kusachiite (CuBi2O4)
functional: SevenNet-0 (machine-learned potential)
remark: not the ground state; without LO-TO splitting
top zone-centre optical mode: 494 cm-1
observed: CuBi2O4 (P4/ncc): highest zone-centre phonon 589 cm⁻¹ (film, 700 nm, 295 K, Raman)

trigonal SnHf2SSe5 in P3m1
functional: HSE06+D3(BJ)
m_e*: 0.41 mₑ

hexagonal WTiCAs in P-6m2
functional: HSE06
computed band gap: 0.00 eV

tetragonal ordered Hf1.5Zr0.5Sn in P-4m2
functional: WC
electronic DOS in a window of about ±0.2 eV centered on the Fermi energy: 0.715 states/eV per atom

tetragonal Al2Ta in P4/mmm
functional: TPSS
volume: 21.1 Å3/atom

InLaCuGa2 in I-4m2
functional: r2SCAN
electronic DOS in a window of about ±0.2 eV centered on the Fermi energy: 0.253 states/eV per atom
unscreened plasma energy averaged over polarisation directions: 4.304 eV
intraband plasma frequency ω_p (E ∥ ab): 4.506 eV
c-axis Drude plasma frequency: 3.866 eV
⟨ρλ⟩ (orientational average): 20.37 10⁻¹⁶ Ω m²
in-plane ρ_0 × λ (⊥ c): 20.01 10⁻¹⁶ Ω m²

Zn2C in P63/mmc
functional: LDA
remark: doubtful: it includes the strain energy of another functional's geometry
ΔH_f: 1.00 eV/atom

Bi2ScAlO6 in R3
functional: PBEsol
static relative permittivity: 44.6

trigonal Hg2MgSSe2 in P3m1
functional: PBEsol
volume: 21.3 Å3/atom

Gd3ScN in Pm-3m
functional: PBEsol
remark: without LO-TO splitting
top zone-centre optical mode: 292 cm-1

tetragonal PtZrBa in P4/nmm
functional: MACE-MPA-0 (machine-learned potential)
volume: 30.0 Å3/atom

trigonal Pt2Ru in P-3m1
functional: HSE06
electronic DOS in a window of about ±0.2 eV centered on the Fermi energy: 0.912 states/eV per atom
average electron speed at the Fermi level: 5.706 10⁵ m/s

orthorhombic CsHSe in Ama2
functional: PBEsol
m_h* (harmonic average over directions): 1.044 mₑ
shear modulus (VRH average): 4.92 GPa
polycrystalline Young's modulus (Hill): 12.78 GPa
Poisson's ratio (Hill): 0.300
longitudinal sound speed in the polycrystalline material: 2.139 km s⁻¹

orthorhombic Zn3Si in Cmmm
functional: r2SCAN
electronic DOS in a window of about ±0.2 eV centered on the Fermi energy: 0.261 states/eV per atom
average electron speed at the Fermi level: 13.91 10⁵ m/s
unscreened plasma energy averaged over polarisation directions: 11.34 eV
⟨ρλ⟩ (orientational average): 6.260 10⁻¹⁶ Ω m²

Cs2ThCl4Br2 in C2/m
functional: PBEsol
remark: doubtful
m_h* (harmonic average over directions): 2.445 mₑ

trigonal IrRh in P-3m1
functional: HSE06
volume: 13.8 Å3/atom

HfRuIrAl in F-43m
functional: r2SCAN
computed smallest direct gap: 0.236 eV

rhombohedral Ni2Co2Ru in R-3m, (0001) biaxial strain, ε = +0.8%
functional: HISS
remark: doubtful
volume: 12.9 Å3/atom

trigonal IrBaAsO6 in P312
functional: HSE06
ΔH_f: -1.53 eV/atom

orthorhombic Ta3N5, (010) biaxial strain, ε = +1.5%
functional: mTASK
computed smallest direct gap: 2.158 eV

monoclinic ordered Hf0.5Zr0.5Ge in Pm
functional: LAK
electronic DOS in a window of about ±0.4 eV centered on the Fermi energy: 0.338 states/eV per atom

hexagonal Mg3BaSe4 in P63/mmc
functional: PBEsol
ΔH_f: -1.39 eV/atom

rhombohedral Pb4MgSe2Te3 in R3m
functional: HISS
computed smallest direct gap: 1.507 eV
m_h* (harmonic average over directions): 0.654 mₑ

tetragonal AlGaSc2N4 in I-4
functional: M11
computed band gap: 8.89 eV